Computed values

compound  symmetry  system  theory  result  experiment
ordered In<sub>0.5</sub>Ga<sub>0.5</sub>As<sub>0.25</sub>Sb<sub>0.75</sub>  P-4m2  cell parameters taken from In<sub>2</sub>Al<sub>2</sub>AsSb<sub>3</sub>  DFT-HSE06  lowest ω<sub>opt</sub>(Γ) (< 0 if imaginary) 46.03 cm-1  -
calcium magnesium hydride CaMg<sub>2</sub>H<sub>6</sub>  P4/mmm  ε<sub>biax</sub> = +0.8% in the (110) plane  r2SCAN+D3(BJ)-ATM  lowest ω<sub>opt</sub>(Γ) (< 0 if imaginary) 150.4 cm-1; average electronic part of the relative permittivity 3.533; zero-frequency electronic refractive index (directional average) 1.880  -
NiAs-type BaO  -  -  DFT-PBEsol  lowest ω<sub>opt</sub>(Γ) (< 0 if imaginary) 81.78 cm-1; average lattice thermal conductivity at 300 K 4.200 W/mK; lattice thermal conductivity perpendicular to the c axis at 300 K 3.899 W/mK; c-axis component of the lattice thermal conductivity tensor at 300 K 4.802 W/mK; mean κ<sub>lat</sub> of the monoisotopic crystal at T = 300 K 4.209 W/mK  BaO (Fm-3m): thermal conductivity = 2.3 W/(m K) (300 K), thermal conductivity = 3 W/(m K) (300 K, experimental value quoted from Landolt-Börnstein)
L1₂-ordered Pt<sub>3</sub>Ag  -  +2% [110] uniaxial strain  DFT-PBEsol  lowest ω<sub>opt</sub>(Γ) (< 0 if imaginary) 116.1 cm-1  -
ordered AlAs<sub>0.2</sub>Sb<sub>0.8</sub>  I-4  -  PET-OMat-S+D3(BJ) (machine-learned potential)  lowest ω<sub>opt</sub>(Γ) (< 0 if imaginary) 80.09 cm-1; average lattice thermal conductivity at 300 K 28.38 W/mK; lattice thermal conductivity perpendicular to the c axis at 300 K 28.76 W/mK; c-axis component of the lattice thermal conductivity tensor at 300 K 27.63 W/mK; mean κ<sub>lat</sub> of the monoisotopic crystal at T = 300 K 28.77 W/mK  -
Lu2Al2GaN5  R-3m  -  PBE0  lowest ω<sub>opt</sub>(Γ) (< 0 if imaginary) 62.21 cm-1  -
LuMoO<sub>4</sub>Cl  P-1  -  DFT-r2SCAN  lowest ω<sub>opt</sub>(Γ) (< 0 if imaginary) 62.55 cm-1  -
InGaPAs  R3m  -1.5% biaxial strain in the (0001) plane  DFT-r2SCAN  lowest ω<sub>opt</sub>(Γ) (< 0 if imaginary) 42.84 cm-1  -
Mg2CdO3  Pmmm  -  DFT-r2SCAN  lowest ω<sub>opt</sub>(Γ) (< 0 if imaginary) 112.8 cm-1; average lattice thermal conductivity at 300 K 4.988 W/mK; mean κ<sub>lat</sub> of the monoisotopic crystal at T = 300 K 5.033 W/mK  -
RuCoAl  Cmcm  -  DFT-PBEsol  lowest ω<sub>opt</sub>(Γ) (< 0 if imaginary) -29.30 cm-1  -
AlB2-type ZrB2  P6/mmm  +1% biaxial strain in the (10-10) plane  DFT-r2SCAN  lowest ω<sub>opt</sub>(Γ) (< 0 if imaginary) 436.8 cm-1  -
Ta2WO8  Cm  +0.75% biaxial strain in the (001) plane  DFT-HSE06  lowest ω<sub>opt</sub>(Γ) (< 0 if imaginary) -257.1 cm-1  -